Relaxed structures from a DFT study of Co on Ba's site in BaTiO3 (R3m)

They can include metastable forms and reference structures, such as a clean host or a free molecule. Learned potentials proposed many of the starting structures, and made any amorphous part.

A periodic cell (Ba11CoO36Ti12, net moment 1 μB), relaxed in HSE06:
60
Lattice="-5.6797 6.5584 -4.6628 2.8399 8.198 4.6628 5.6797 6.5584 -4.6628" pbc="T T T"
Ba -0.001 9.863 -6.993
O -2.871 9.772 -6.863
O 2.799 9.867 -6.933
O -1.455 12.31 -6.876
O -0.023 14.779 -6.88
O 1.49 17.293 -6.861
O 1.374 12.332 -6.811
Ti -0.037 13.13 -6.044
Ba 2.838 11.469 -4.667
Ba 0.018 16.396 -4.652
O -3.006 6.527 -4.574
O 2.778 6.549 -4.601
O 4.236 9.082 -4.594
O 2.866 16.421 -4.552
O -1.431 8.992 -4.536
O 1.35 9.038 -4.532
O -0.032 11.398 -4.547
O -1.441 13.969 -4.525
O 1.496 14.006 -4.546
O 4.236 13.985 -4.542
Ti 5.648 9.753 -3.652
Ti 0.001 9.8 -3.597
Ti 2.889 14.753 -3.592
Ba 0.165 13.027 -2.465
Ba -2.882 8.174 -2.355
Ba 2.84 8.187 -2.36
O -1.428 5.775 -2.25
Ba 5.729 13.104 -2.331
O 1.355 5.775 -2.213
O -0.011 8.164 -2.199
O -1.453 10.712 -2.188
O 1.479 10.67 -2.203
O 4.234 10.682 -2.207
O 2.869 13.09 -2.226
O 1.345 15.598 -2.197
O 4.274 15.617 -2.217
O -2.78 13.207 -2.089
O -1.489 15.559 -2.095
Ti -0.002 6.524 -1.265
Ti 2.914 11.46 -1.255
Ti -2.828 11.416 -1.209
Ti 5.73 16.308 -1.248
Ti 0.021 16.416 -1.226
Co -1.794 14.168 -0.753
Ba 2.829 4.915 0.007
Ba 0.027 9.823 -0.01
Ba 2.833 14.738 -0.012
O 1.39 2.56 0.123
O -0.034 4.906 0.099
O 1.481 7.383 0.14
O 2.87 9.813 0.13
O 1.325 12.345 0.123
O 4.264 12.322 0.113
O 7.002 12.281 0.124
O -1.492 12.438 0.139
Ti 5.738 13.158 1.019
Ti 2.867 8.19 1.071
Ti 0.017 13.037 1.172
Ba 2.858 11.446 2.346
O 1.319 9.082 2.375

A periodic cell (Ba11CoO36Ti12, net moment 3 μB), relaxed in HSE06:
60
Lattice="-5.6797 6.5584 -4.6628 2.8399 8.198 4.6628 5.6797 6.5584 -4.6628" pbc="T T T"
Ba 0.013 9.86 -6.996
O -2.86 9.763 -6.866
O 2.814 9.868 -6.939
O -1.454 12.312 -6.878
O -0.031 14.772 -6.881
O 1.488 17.282 -6.863
O 1.362 12.332 -6.839
Ti -0.039 13.128 -6.032
Ba 2.83 11.473 -4.669
Ba 0.017 16.398 -4.654
O -2.971 6.536 -4.563
O 2.787 6.556 -4.594
O 4.235 9.08 -4.591
O 2.866 16.418 -4.551
O -1.428 8.999 -4.541
O 1.353 9.044 -4.535
O -0.028 11.412 -4.541
O -1.445 13.958 -4.539
O 1.487 13.997 -4.54
O 4.234 13.978 -4.545
Ti 5.646 9.756 -3.65
Ti 0.001 9.816 -3.602
Ti 2.878 14.749 -3.599
Ba -2.88 8.173 -2.353
Ba 2.829 8.196 -2.356
Ba 0.107 13.059 -2.41
Ba 5.72 13.1 -2.337
O -1.425 5.769 -2.249
O 1.357 5.773 -2.216
O -0.013 8.16 -2.201
O -1.453 10.7 -2.203
O 1.47 10.68 -2.204
O 4.23 10.679 -2.213
O 2.859 13.089 -2.226
O 1.369 15.597 -2.201
O 4.291 15.616 -2.221
O -2.8 13.189 -2.109
O -1.449 15.526 -2.121
Ti 0 6.528 -1.268
Ti 2.902 11.464 -1.264
Ti -2.822 11.419 -1.225
Ti 5.734 16.311 -1.246
Ti 0.041 16.4 -1.227
Co -1.996 14.281 -0.595
Ba 2.823 4.907 -0.001
Ba 0.028 9.822 -0.009
Ba 2.843 14.741 -0.011
O 1.375 2.525 0.115
O -0.029 4.895 0.097
O 1.475 7.384 0.135
O 2.87 9.806 0.131
O 1.357 12.341 0.123
O 4.284 12.321 0.109
O 7.032 12.307 0.123
O -1.447 12.418 0.102
Ti 5.74 13.158 1.021
Ti 2.871 8.179 1.069
Ti 0.039 13.04 1.151
Ba 2.875 11.442 2.337
O 1.346 9.074 2.402

A periodic cell (Ba11CoO36Ti12, charge +3, net moment 2 μB), relaxed in DD-RSH-CAM with forces of up to 0.15 eV/Å left:
60
Lattice="-5.6797 6.5584 -4.6628 2.8399 8.198 4.6628 5.6797 6.5584 -4.6628" pbc="T T T"
Ba 0.028 9.841 -6.931
O 2.869 9.8 -6.926
O -2.827 9.903 -6.903
O -0.011 14.737 -6.855
O 1.377 12.297 -6.85
Ti -0.019 13.119 -6.034
Ti -2.645 8.379 -5.916
Ti 2.667 8.136 -5.666
Ba 0.038 16.368 -4.672
Ba -0.029 6.521 -4.626
O 2.777 6.515 -4.575
O 1.401 8.948 -4.641
O -1.558 8.993 -4.575
O -0.041 11.378 -4.555
Ba 2.822 11.47 -4.64
O 2.873 16.391 -4.585
O 4.16 9.016 -4.542
O 4.235 13.927 -4.533
O 1.49 13.966 -4.532
O 1.375 18.839 -4.541
Ti 5.527 9.688 -3.645
Ti 2.868 14.585 -3.525
Ti -0.001 9.988 -3.391
Ba 0.02 3.375 -2.377
O -1.317 15.695 -2.379
O 4.232 5.741 -2.267
Ba -2.881 8.169 -2.316
Ba 2.782 8.179 -2.327
O 1.355 10.621 -2.338
O 4.211 10.642 -2.252
Ba 0.041 13.11 -2.348
O 2.835 13.095 -2.273
Ba 5.768 13.075 -2.309
O -1.445 5.793 -2.23
O 1.324 5.79 -2.205
O -0.052 8.168 -2.228
O -1.405 10.721 -2.227
O -4.084 10.755 -2.173
O 1.422 15.628 -2.197
O 4.409 15.567 -2.223
Ti -0.053 6.589 -1.311
Ti 3.018 11.48 -1.177
Ti -2.811 11.284 -1.008
O -0.421 14.788 -0.073
O 1.183 2.094 -0.031
Ba 2.8 4.937 0.035
Ba 0.02 9.8 0.037
O 2.787 9.858 0.029
O 4.211 12.255 -0.013
O 0.019 4.697 0.133
O 1.456 7.407 0.142
O 4.217 7.358 0.069
O 1.275 12.447 0.106
O -1.409 12.225 0.152
Ti 2.869 8.215 0.946
Ti 5.874 13.172 1.108
Ti -0.088 12.88 1.232
O 2.889 7.037 2.638
O 1.768 8.938 2.63
Co 3.397 8.627 3.709

A periodic cell (Ba11CoO36Ti12, charge +2, net moment 3 μB), relaxed in DD-RSH-CAM with forces of up to 0.11 eV/Å left:
60
Lattice="-5.6797 6.5584 -4.6628 2.8399 8.198 4.6628 5.6797 6.5584 -4.6628" pbc="T T T"
Ba 0.034 9.864 -6.951
O 2.792 9.893 -6.995
O -2.886 9.772 -6.891
O -0.032 14.76 -6.889
O 1.483 17.294 -6.86
O 1.362 12.335 -6.819
Ti -0.034 13.133 -6.069
Ti -2.701 8.31 -5.817
Ba 2.863 11.473 -4.651
O -3.154 6.546 -4.627
O 2.797 6.534 -4.618
O -1.485 8.951 -4.572
O 4.235 9.07 -4.623
Ba -2.829 11.464 -4.642
Ba 0.028 16.373 -4.641
O 2.885 16.466 -4.554
O 1.349 9.034 -4.535
O -0.034 11.374 -4.542
O 1.519 14.027 -4.535
O 4.23 13.99 -4.542
Ti 5.653 9.754 -3.677
Ti 2.914 14.715 -3.562
Ti 0.122 9.86 -3.52
Ti -2.715 4.832 -3.372
Ba 0.207 13.016 -2.49
Ba 2.86 8.203 -2.373
Ba 0.047 3.248 -2.303
O -1.467 5.763 -2.305
Ba -2.88 8.177 -2.329
O 1.412 10.635 -2.264
Ba 5.719 13.085 -2.331
O 4.213 5.738 -2.249
O 1.337 5.773 -2.219
O -0.021 8.135 -2.196
O -1.477 10.731 -2.178
O 4.201 10.682 -2.205
O 2.868 13.09 -2.249
O 1.329 15.596 -2.182
O 4.288 15.618 -2.214
O -2.796 13.277 -2.015
O -1.548 15.446 -2.033
Ti 0.059 6.556 -1.241
Ti -2.85 11.318 -1.164
Ti 2.981 11.505 -1.208
Ti 5.755 16.243 -1.214
Co -1.822 14.173 -0.777
Ba 0.031 9.828 -0.003
Ba 2.877 14.755 0
O 1.376 2.559 0.104
O -0.045 4.89 0.088
O 1.453 7.36 0.113
O 2.861 9.804 0.132
O 4.225 12.294 0.059
O 6.987 12.279 0.129
O 1.298 12.372 0.095
O -1.548 12.587 0.053
O 4.204 7.405 0.152
Ti 2.829 8.205 1.024
Ti 5.788 13.157 1.051
O 1.319 9.073 2.362

A periodic cell (Ba11CoO36Ti12, net moment 3 μB), relaxed in DD-RSH-CAM with forces of up to 0.14 eV/Å left:
60
Lattice="-5.6797 6.5584 -4.6628 2.8399 8.198 4.6628 5.6797 6.5584 -4.6628" pbc="T T T"
Ba 0.024 9.866 -6.996
O -2.86 9.752 -6.863
O 2.819 9.87 -6.946
O 1.334 12.345 -6.835
O 1.502 17.282 -6.848
Ti -0.063 13.142 -6.043
Ba 2.836 11.483 -4.679
Ba 0.017 16.406 -4.654
O -2.962 6.528 -4.568
O 2.784 6.549 -4.593
O -1.444 8.996 -4.553
O 4.222 9.07 -4.595
O 1.336 9.052 -4.528
O -0.037 11.405 -4.541
O -1.439 13.946 -4.549
O 1.502 14.015 -4.529
O 4.232 13.978 -4.54
O 2.877 16.415 -4.544
Ti 5.627 9.751 -3.66
Ti 0.022 9.852 -3.583
Ti 2.879 14.776 -3.61
Ba -2.882 8.172 -2.366
Ba 0.111 13.073 -2.411
Ba 5.729 13.101 -2.351
Ba 2.815 8.207 -2.349
O -1.427 5.762 -2.246
O 1.346 5.764 -2.215
O 4.213 5.755 -2.228
O -0.019 8.137 -2.189
O 5.635 8.21 -2.22
O -1.453 10.694 -2.202
O 1.445 10.67 -2.224
O 4.214 10.677 -2.209
O 2.856 13.068 -2.215
O 1.383 15.6 -2.201
O 4.303 15.622 -2.21
O -2.796 13.17 -2.111
O -1.441 15.51 -2.135
Ti -0.003 6.535 -1.273
Ti 2.918 11.491 -1.259
Ti -2.811 11.43 -1.234
Ti 5.741 16.309 -1.247
Ti 0.073 16.41 -1.211
Co -2.003 14.298 -0.592
Ba 2.813 4.902 -0.002
Ba 0.04 9.819 -0.006
Ba 2.842 14.756 -0.007
O 1.35 2.509 0.118
O -0.033 4.867 0.109
O 1.482 7.375 0.139
O 2.871 9.782 0.139
O 1.359 12.333 0.121
O 4.276 12.314 0.094
O 7.024 12.32 0.129
O -1.44 12.429 0.102
Ti 5.749 13.174 1.022
Ti 2.886 8.177 1.069
Ti 0.057 13.034 1.15
Ba 2.888 11.432 2.335
O 1.349 9.071 2.412

A periodic cell (Ba11CoO36Ti12, charge -1, net moment 2 μB), relaxed in DD-RSH-CAM with forces of up to 0.12 eV/Å left:
60
Lattice="-5.6797 6.5584 -4.6628 2.8399 8.198 4.6628 5.6797 6.5584 -4.6628" pbc="T T T"
Ba 0.007 9.874 -7.005
O -1.411 12.297 -6.874
O 0.006 14.755 -6.885
O -2.844 9.768 -6.845
O 2.844 9.751 -6.845
O 1.407 12.303 -6.839
O 1.491 17.248 -6.839
Ti -0.052 13.152 -6.001
Ba 2.853 11.489 -4.676
O -4.281 9.043 -4.553
O 4.285 9.027 -4.552
O -1.356 13.913 -4.626
O 1.39 18.869 -4.552
O -2.851 6.539 -4.546
O 2.842 6.528 -4.545
O -1.401 9.015 -4.537
O 1.397 9.006 -4.539
O -0.003 11.374 -4.532
O 1.486 13.987 -4.537
O 4.212 13.982 -4.53
O 2.85 16.396 -4.524
Ti 0.01 9.822 -3.588
Ti 5.671 9.751 -3.641
Ti 2.842 14.721 -3.575
Ba 0.027 13.098 -2.355
Ba 5.663 13.08 -2.355
Ba -2.854 8.172 -2.328
Ba 2.85 8.193 -2.323
O -1.385 5.775 -2.195
O 1.383 5.768 -2.222
O -0.003 8.171 -2.22
O -1.455 10.685 -2.193
O 1.445 10.68 -2.237
O 4.213 10.691 -2.224
O 2.836 13.108 -2.228
O 1.359 15.603 -2.194
O 4.322 15.593 -2.192
O -2.825 13.112 -2.138
O -1.431 15.568 -2.142
Ti 0.044 6.579 -1.257
Ti -2.835 11.43 -1.2
Ti 2.844 11.417 -1.249
Ti 0.023 16.414 -1.215
Ti 5.657 16.4 -1.218
Ba 2.83 4.913 0.008
Ba 0.002 9.858 0.009
O 2.836 9.917 0.031
Ba 5.686 9.85 0.005
Ba 2.831 14.717 -0.001
O 0.003 4.838 0.124
O 1.372 7.355 0.062
O -1.389 12.316 0.126
O 4.328 12.342 0.117
O 1.345 12.355 0.129
Ti 2.847 8.187 1.031
Ti 5.742 13.165 1.03
Ti -0.07 13.182 1.051
Ba 2.831 11.521 2.293
O 1.437 9.003 2.528
Co 2.846 8.178 3.689

A periodic cell (Ba11CoO36Ti12, charge +3), relaxed in DD-RSH-CAM with forces of up to 0.12 eV/Å left:
60
Lattice="-5.6797 6.5584 -4.6628 2.8399 8.198 4.6628 5.6797 6.5584 -4.6628" pbc="T T T"
O -2.879 9.784 -6.914
O -1.44 12.264 -6.875
O -0.046 14.722 -6.879
O 1.379 12.334 -6.844
O 1.563 17.303 -6.74
Ti -0.052 12.994 -6.02
Ba 2.782 11.471 -4.682
O -3.146 6.751 -4.632
O -1.501 9.025 -4.598
Ba -2.792 11.539 -4.643
O -0.002 11.453 -4.607
O 4.323 13.859 -4.56
Ba 0.022 16.356 -4.632
O 3.005 16.402 -4.553
O 1.268 9.049 -4.541
O 4.039 8.991 -4.525
O 1.593 14.025 -4.527
O 1.363 18.803 -4.495
Ti -0.006 9.853 -3.606
Ti 2.989 14.745 -3.62
Ti -2.756 4.877 -3.42
Ti 5.251 9.556 -3.359
Ba 0.182 13.048 -2.497
O -2.859 3.429 -2.401
Ba -2.94 8.238 -2.351
Ba 2.929 18.039 -2.36
O -1.457 5.832 -2.288
Ba 2.717 8.104 -2.28
O -0.056 8.245 -2.26
O 4.233 10.633 -2.252
Ba 5.766 13.029 -2.294
O 1.282 5.823 -2.189
O -1.409 10.749 -2.231
O 1.474 10.685 -2.229
O 2.908 13.041 -2.225
O 1.413 15.599 -2.231
O 4.299 15.572 -2.224
O -1.488 15.521 -2.065
O -2.758 13.277 -2.025
Ti -0.031 6.727 -1.346
Ti 0.201 16.419 -1.271
Ti -2.77 11.407 -1.187
Ti 2.808 11.524 -1.215
Ti 5.747 16.103 -1.132
Co -1.784 14.243 -0.793
Ba 0.067 9.869 0.043
O 1.393 12.392 0.039
O -1.429 12.642 0.032
Ba 2.886 14.708 -0.021
O 5.613 14.689 0.044
O 1.046 3.108 0.092
O 0.306 4.364 0.135
O 1.427 7.37 0.12
O 4.206 7.41 0.144
O 2.851 9.788 0.134
O 4.297 12.273 0.099
Ti 2.836 8.202 1.065
Ti 5.75 12.999 1.062
Ba 2.838 11.44 2.322
O 1.338 9.057 2.412

A periodic cell (Ba11CoO36Ti12, charge +3, net moment 4 μB), relaxed in DD-RSH-CAM:
60
Lattice="-5.6797 6.5584 -4.6628 2.8399 8.198 4.6628 5.6797 6.5584 -4.6628" pbc="T T T"
O -2.86 9.787 -6.914
O -1.439 12.272 -6.877
O -0.042 14.72 -6.891
O 1.375 12.332 -6.85
O 1.55 17.288 -6.738
Ti -0.051 12.994 -6.013
Ba 2.784 11.465 -4.68
O 2.783 6.497 -4.616
O -3.126 6.757 -4.62
O -1.497 9.032 -4.597
Ba -2.796 11.545 -4.636
O -0.004 11.459 -4.603
O 4.322 13.855 -4.564
Ba 0.023 16.353 -4.633
O 3 16.392 -4.552
O 1.275 9.05 -4.541
O 4.053 8.986 -4.519
O 1.587 14.012 -4.526
O 1.37 18.818 -4.503
Ti -0.009 9.852 -3.611
Ti 2.983 14.734 -3.621
Ti -2.75 4.854 -3.424
Ti 5.26 9.565 -3.351
Ba 0.158 13.053 -2.474
O -2.842 3.415 -2.387
Ba -2.934 8.231 -2.352
Ba 2.933 18.035 -2.36
O -1.454 5.823 -2.286
Ba 2.718 8.112 -2.287
O -0.055 8.237 -2.261
Ba 5.763 13.027 -2.302
O 1.287 5.824 -2.187
O 4.228 10.635 -2.248
O -1.416 10.732 -2.234
O 1.473 10.691 -2.23
O 2.9 13.042 -2.23
O 1.424 15.596 -2.237
O 4.313 15.57 -2.227
O -2.774 13.251 -2.051
O -1.476 15.557 -2.087
Ti -0.037 6.716 -1.348
Ti 0.21 16.415 -1.278
Ti -2.777 11.388 -1.188
Ti 2.808 11.521 -1.223
Ti 5.754 16.108 -1.138
Co -1.88 14.279 -0.73
Ba 0.06 9.866 0.038
O 1.398 12.385 0.049
Ba 2.887 14.706 -0.025
O 1.031 3.149 0.083
O 0.283 4.401 0.14
O 1.433 7.381 0.114
O 4.209 7.415 0.134
O 2.845 9.795 0.125
O 4.306 12.274 0.099
O -1.423 12.595 0.056
Ti 2.837 8.208 1.051
Ti 5.753 13.005 1.063
Ba 2.851 11.444 2.316
O 1.358 9.049 2.424

A periodic cell (Ba11CoO36Ti12, charge +3, net moment 4 μB), relaxed in DD-RSH-CAM with forces of up to 0.12 eV/Å left:
60
Lattice="-5.6797 6.5584 -4.6628 2.8399 8.198 4.6628 5.6797 6.5584 -4.6628" pbc="T T T"
Ba 0.039 9.847 -6.926
O 2.875 9.797 -6.929
O -2.82 9.904 -6.907
O -0.009 14.738 -6.863
O 1.373 12.296 -6.838
Ti -0.021 13.123 -6.033
Ti -2.653 8.382 -5.928
Ti 2.664 8.135 -5.663
Ba 0.041 16.369 -4.674
Ba -0.03 6.523 -4.625
O 2.776 6.517 -4.576
O 1.399 8.944 -4.641
O -1.568 8.973 -4.578
O -0.048 11.374 -4.552
Ba 2.821 11.472 -4.636
O -1.458 13.916 -4.593
O 2.875 16.398 -4.582
O 4.157 9.016 -4.549
O 4.235 13.93 -4.534
O 1.492 13.973 -4.525
O 1.384 18.847 -4.538
Ti 5.53 9.687 -3.659
Ti 2.873 14.592 -3.524
Ti -0.007 9.987 -3.385
Ba 0.025 3.372 -2.381
Ba 0.049 13.104 -2.354
O -1.312 15.696 -2.38
O 4.234 5.745 -2.27
Ba -2.885 8.173 -2.312
Ba 2.782 8.178 -2.324
O 1.353 10.616 -2.337
O 2.834 13.095 -2.265
Ba 5.775 13.073 -2.311
O -1.453 5.792 -2.244
O 1.317 5.786 -2.205
O -0.054 8.163 -2.228
O 4.209 10.642 -2.245
O -1.401 10.717 -2.226
O -4.078 10.761 -2.168
O 1.425 15.627 -2.195
O 4.403 15.564 -2.225
Ti -0.056 6.583 -1.313
Ti 3.023 11.487 -1.171
Ti -2.807 11.294 -1.005
O -0.493 14.773 -0.068
O 1.18 2.13 -0.041
Ba 2.797 4.933 0.038
Ba 0.02 9.797 0.041
O 2.789 9.856 0.035
O 4.218 12.257 -0.008
O 0.009 4.707 0.128
O 1.455 7.403 0.138
O -1.399 12.235 0.149
O 1.285 12.438 0.109
Ti 2.867 8.211 0.946
Ti 5.877 13.176 1.109
Ti -0.075 12.878 1.24
O 2.893 7.034 2.631
O 1.772 8.934 2.624
Co 3.412 8.606 3.711

A periodic cell (Ba11CoO36Ti12, net moment 1 μB), relaxed in DD-RSH-CAM:
60
Lattice="-5.6797 6.5584 -4.6628 2.8399 8.198 4.6628 5.6797 6.5584 -4.6628" pbc="T T T"
Ba 0.006 9.864 -6.998
O -2.864 9.759 -6.857
O 2.805 9.864 -6.932
O -0.03 14.772 -6.885
O 1.501 17.289 -6.854
O 1.357 12.335 -6.814
Ti -0.05 13.135 -6.044
Ba 2.825 11.474 -4.669
Ba 0.02 16.4 -4.657
O -2.983 6.52 -4.558
O 2.78 6.549 -4.604
O 4.232 9.084 -4.597
O -1.433 8.996 -4.537
O 1.339 9.041 -4.527
O -0.04 11.393 -4.535
O -1.445 13.965 -4.534
O 1.503 14.014 -4.53
O 4.235 13.983 -4.542
O 2.871 16.416 -4.548
Ti 5.639 9.756 -3.66
Ti -0.01 9.805 -3.599
Ti 2.893 14.759 -3.598
Ba -2.888 8.172 -2.357
Ba 2.827 8.193 -2.363
Ba 0.141 13.043 -2.446
Ba 5.73 13.101 -2.34
O -1.429 5.771 -2.246
O 1.345 5.778 -2.213
O 4.224 5.756 -2.218
O -0.017 8.155 -2.198
O -1.454 10.701 -2.189
O 1.483 10.681 -2.196
O 4.231 10.681 -2.21
O 2.864 13.083 -2.22
O 1.356 15.603 -2.192
O 4.288 15.618 -2.22
O -2.784 13.183 -2.1
O -1.462 15.548 -2.107
Ti -0.009 6.526 -1.272
Ti 2.915 11.463 -1.263
Ti 5.734 16.314 -1.257
Ti -2.82 11.417 -1.217
Ti 0.036 16.412 -1.224
Co -1.878 14.219 -0.691
Ba 2.817 4.912 0
Ba 0.034 9.822 -0.011
Ba 2.84 14.74 -0.016
O 1.374 2.544 0.121
O -0.036 4.894 0.099
O 1.487 7.388 0.14
O 2.875 9.802 0.131
O 1.337 12.344 0.132
O 4.28 12.326 0.11
O 7.012 12.293 0.124
O -1.463 12.425 0.13
Ti 5.741 13.164 1.01
Ti 2.872 8.186 1.065
Ti 0.032 13.04 1.162
Ba 2.869 11.444 2.337
O 1.331 9.079 2.387

A periodic cell (Ba11CoO36Ti12, net moment 3 μB), relaxed in DD-RSH-CAM:
60
Lattice="-5.6797 6.5584 -4.6628 2.8399 8.198 4.6628 5.6797 6.5584 -4.6628" pbc="T T T"
Ba 0.016 9.862 -6.999
O -2.858 9.751 -6.859
O 2.816 9.863 -6.936
O 1.502 17.284 -6.854
O 1.344 12.337 -6.835
Ti -0.055 13.134 -6.039
Ba 2.82 11.476 -4.673
Ba 0.022 16.401 -4.659
O -2.966 6.526 -4.555
O 2.79 6.555 -4.596
O 4.229 9.08 -4.593
O -1.433 8.999 -4.54
O 1.338 9.047 -4.528
O -0.038 11.402 -4.536
O -1.444 13.957 -4.543
O 1.499 14.007 -4.531
O 4.235 13.977 -4.544
O 2.873 16.414 -4.547
Ti 5.635 9.756 -3.657
Ti -0.014 9.815 -3.605
Ti 2.886 14.757 -3.603
Ba -2.889 8.173 -2.355
Ba 2.813 8.202 -2.359
Ba 0.111 13.061 -2.415
Ba 5.725 13.099 -2.344
O -1.428 5.767 -2.244
O 1.346 5.777 -2.213
O 4.22 5.76 -2.221
O -0.02 8.151 -2.199
O 5.639 8.207 -2.223
O -1.45 10.695 -2.199
O 1.479 10.686 -2.196
O 4.229 10.678 -2.214
O 2.863 13.081 -2.221
O 1.371 15.598 -2.195
O 4.299 15.617 -2.221
O -2.791 13.176 -2.111
O -1.438 15.518 -2.118
Ti -0.011 6.531 -1.274
Ti 2.906 11.467 -1.271
Ti 5.738 16.319 -1.256
Ti -2.814 11.424 -1.229
Ti 0.045 16.398 -1.228
Co -2.013 14.288 -0.582
Ba 2.814 4.906 -0.005
Ba 0.035 9.821 -0.01
Ba 2.847 14.743 -0.016
O 1.361 2.518 0.118
O -0.032 4.883 0.098
O 1.485 7.387 0.139
O 2.878 9.796 0.136
O 1.358 12.342 0.13
O 4.297 12.325 0.109
O 7.036 12.317 0.125
O -1.437 12.418 0.105
Ti 5.743 13.168 1.011
Ti 2.877 8.179 1.066
Ti 0.045 13.044 1.144
Ba 2.882 11.442 2.331
O 1.349 9.074 2.407

A periodic cell (Ba11CoO36Ti12, charge +3, net moment 4 μB), relaxed in HSE06 with forces of up to 0.13 eV/Å left:
60
Lattice="-5.6797 6.5584 -4.6628 2.8399 8.198 4.6628 5.6797 6.5584 -4.6628" pbc="T T T"
O -2.858 9.793 -6.916
O -1.426 12.279 -6.872
O -0.017 14.733 -6.897
O 1.393 12.324 -6.845
O 1.53 17.271 -6.754
Ti -0.03 13.003 -6.002
Ba 2.8 11.46 -4.677
O 2.791 6.518 -4.618
O -3.14 6.749 -4.612
O -1.5 9.026 -4.589
O 0.006 11.461 -4.594
Ba -2.774 11.555 -4.629
O 4.318 13.84 -4.556
Ba 0.015 16.353 -4.627
O 2.982 16.385 -4.557
O 1.289 9.047 -4.543
O 4.08 8.999 -4.519
O 1.566 13.995 -4.534
O 1.368 18.82 -4.509
Ti -0.001 9.851 -3.609
Ti 2.966 14.717 -3.618
Ti -2.759 4.847 -3.421
Ti 5.293 9.587 -3.35
O -2.848 3.397 -2.379
Ba 0.131 13.06 -2.449
Ba 2.923 18.033 -2.358
O -1.442 5.803 -2.288
Ba 2.74 8.111 -2.288
Ba -2.909 8.213 -2.343
O -0.042 8.224 -2.252
O 4.236 10.649 -2.252
Ba 5.756 13.038 -2.295
O 1.316 5.813 -2.205
O -1.419 10.725 -2.226
O 1.467 10.681 -2.236
O 2.884 13.051 -2.233
O 1.415 15.586 -2.234
O 4.302 15.573 -2.228
O -2.782 13.25 -2.056
O -1.49 15.559 -2.081
Ti -0.015 6.688 -1.345
Ti 0.196 16.418 -1.279
Ti -2.794 11.378 -1.188
Ti 2.8 11.518 -1.224
Ti 5.75 16.133 -1.149
Co -1.911 14.278 -0.712
O 1.045 3.185 0.048
Ba 0.049 9.853 0.04
O 1.387 12.383 0.041
Ba 2.884 14.714 -0.019
O 0.291 4.447 0.118
O 1.433 7.371 0.113
O 4.223 7.421 0.136
O 2.844 9.8 0.117
O 4.296 12.282 0.098
O -1.437 12.578 0.058
Ti 2.833 8.208 1.049
Ti 5.745 13.017 1.064
Ba 2.84 11.447 2.31
O 1.361 9.055 2.417

A periodic cell (Ba11CoO36Ti12, charge +3, net moment 2 μB), relaxed in HSE06 with forces of up to 0.10 eV/Å left:
60
Lattice="-5.6797 6.5584 -4.6628 2.8399 8.198 4.6628 5.6797 6.5584 -4.6628" pbc="T T T"
O -2.87 9.779 -6.907
O -1.423 12.274 -6.869
O -0.015 14.737 -6.893
O 1.392 12.328 -6.838
O 1.536 17.288 -6.76
Ti -0.03 13.007 -6.006
Ba 2.803 11.461 -4.681
O 2.78 6.504 -4.619
O -3.145 6.724 -4.615
O -1.504 9.017 -4.581
O 0.003 11.443 -4.598
Ba -2.772 11.554 -4.636
O 4.317 13.849 -4.555
Ba 0.015 16.361 -4.63
O 2.979 16.392 -4.557
O 1.285 9.042 -4.548
O 4.069 9.005 -4.522
O -1.454 13.98 -4.512
O 1.569 14.004 -4.542
O 1.357 18.807 -4.506
Ti 0.003 9.842 -3.606
Ti 2.97 14.724 -3.618
Ti -2.764 4.854 -3.419
Ti 5.287 9.585 -3.357
Ba 0.166 13.04 -2.483
O -2.866 3.397 -2.385
Ba 2.915 18.037 -2.366
O -1.442 5.81 -2.286
Ba 2.747 8.106 -2.291
Ba -2.912 8.223 -2.345
Ba 5.763 13.039 -2.293
O 1.319 5.806 -2.204
O -0.04 8.214 -2.248
O 4.237 10.647 -2.243
O -1.417 10.737 -2.225
O 1.475 10.672 -2.231
O 2.896 13.048 -2.233
O 1.403 15.582 -2.236
O 4.293 15.572 -2.225
O -2.76 13.271 -2.034
O -1.503 15.547 -2.037
Ti -0.01 6.679 -1.338
Ti 0.193 16.415 -1.27
Ti -2.791 11.391 -1.187
Ti 2.808 11.513 -1.22
Ti 5.744 16.127 -1.148
Co -1.792 14.232 -0.779
O 1.027 3.227 0.042
Ba 0.046 9.849 0.035
O 1.371 12.383 0.037
Ba 2.88 14.711 -0.022
O 0.265 4.482 0.125
O 1.442 7.369 0.122
O 2.848 9.803 0.127
O 4.289 12.284 0.103
O -1.455 12.611 0.053
Ti 2.838 8.207 1.064
Ti 5.743 13.018 1.061
Ba 2.824 11.442 2.312
O 1.339 9.059 2.399

A periodic cell (Ba11CoO36Ti12, charge +1, net moment 4 μB), relaxed in HSE06:
60
Lattice="-5.6797 6.5584 -4.6628 2.8399 8.198 4.6628 5.6797 6.5584 -4.6628" pbc="T T T"
Ba 0.035 9.867 -6.987
O 2.799 9.885 -6.978
O -2.876 9.777 -6.883
O -0.032 14.774 -6.886
O 1.479 17.287 -6.864
O 1.359 12.338 -6.82
Ti -0.04 13.136 -6.047
Ti -2.72 8.267 -5.842
Ba 2.848 11.477 -4.664
O 2.789 6.543 -4.606
O -3.069 6.552 -4.603
O -1.459 8.974 -4.565
O 4.229 9.073 -4.609
Ba -2.845 11.467 -4.64
Ba 0.018 16.384 -4.638
O 2.877 16.448 -4.556
O 1.35 9.04 -4.537
O -0.034 11.393 -4.542
O -1.455 13.955 -4.53
O 1.499 14.017 -4.538
O 4.229 13.984 -4.547
Ti 5.649 9.754 -3.66
Ti 0.074 9.849 -3.554
Ti 2.894 14.732 -3.578
Ti -2.735 4.828 -3.425
Ba 2.848 8.194 -2.358
Ba 0.147 13.046 -2.436
O -1.453 5.765 -2.289
Ba -2.878 8.171 -2.35
Ba 5.73 13.088 -2.337
O 4.219 5.742 -2.226
O 1.347 5.768 -2.218
O -0.015 8.146 -2.198
O -1.462 10.707 -2.2
O 1.439 10.652 -2.234
O 4.212 10.681 -2.208
O 2.864 13.09 -2.237
O 1.358 15.6 -2.199
O 4.284 15.615 -2.215
O -2.806 13.234 -2.065
O -1.506 15.49 -2.083
Ti 0.041 6.544 -1.245
Ti -2.83 11.358 -1.194
Ti 2.937 11.484 -1.236
Ti 5.744 16.256 -1.215
Co -1.899 14.233 -0.698
Ba 0.028 9.827 -0.001
Ba 2.853 14.747 0
O 1.373 2.553 0.11
O -0.047 4.899 0.09
O 1.459 7.366 0.119
O 2.863 9.803 0.131
O 1.336 12.35 0.099
O 4.251 12.311 0.088
O 7 12.287 0.127
O -1.504 12.516 0.069
Ti 5.758 13.14 1.041
Ti 2.86 8.189 1.052
O 1.325 9.074 2.377
Ba 2.886 11.431 2.355
